Simulation summary

compound & space group & experiment & theory & enthalpy of formation [eV per atom] \\
\hline
TiAuIn & Cmcm & - & r²SCAN & -0.34 \\
Zr₂Al₄C₅ & R3̄m & - & r²SCAN & -0.51 \\
Ga₂Se₂S & Cc & - & r²SCAN & -0.74 \\
Li₂ScPS & P3̄m1 & - & r²SCAN & -1.48 \\
CsKSe & P4/nmm & - & HSE06 & -1.18 \\
Be₂BC & R3̄m & - & PBE & 0.00 \\
hcp rhenium & P6₃/mmc & - & r²SCAN & 0.00 \\
Rb₃RuO₄ & P1̄ & - & r²SCAN & -1.40 \\
Cs₃CoS₃ & P6₃/m & - & r²SCAN & -1.05 \\
TlAgS & Pnma & formation enthalpy -72.91 kJ/mol, or -0.2519 eV/atom (298 K, EMF) & r²SCAN & -0.29 \\
Co₃Fe₈O₁₆ & P2 & - & r2SCAN+U & -1.53 \\
KNp2Se6 & Immm & - & r2SCAN+rVV10 & -1.40 \\